{"compound": "Ru2AlO4", "space_group": "#227", "method": "PET-OMat-S (machine-learned potential)", "bulk modulus [GPa]": 208}
{"compound": "FeRu", "space_group": "#221", "method": "GGA-PBEsol", "bulk modulus [GPa]": 250}
{"compound": "rock-salt TaC", "space_group": "Fm-3m", "expt.": "bulk modulus 330 GPa", "method": "r²SCAN+SOC", "bulk modulus [GPa]": 340}
{"compound": "Fe4RhCo3", "space_group": "#123", "method": "GGA-PBEsol", "bulk modulus [GPa]": 220}
{"compound": "diamond-cubic Ge", "space_group": "Fd-3m", "expt.": "bulk modulus 77 GPa (diamond structure, single crystal)", "method": "DFT-LDA", "bulk modulus [GPa]": 68}
{"compound": "Eu2SnTiO6", "space_group": "#123", "method": "MACE-MPA-0 (machine-learned potential)", "bulk modulus [GPa]": 164}
{"compound": "C5Ge2Si5", "space_group": "#25", "method": "PET-MAD-S 1.6 (machine-learned potential)", "bulk modulus [GPa]": 165}
{"compound": "wurtzite zinc telluride", "expt.": "ZnTe (F-43m): bulk modulus 51 GPa", "method": "PET-OMAD-S (machine-learned potential)", "bulk modulus [GPa]": 48}